Experimentally, SiC (R3m) has a volume of 10.35 Å³/atom (diffraction). GFN1-xTB (tight binding) predicts that SiC [Cm] has a volume of 11.9 Å³ per atom.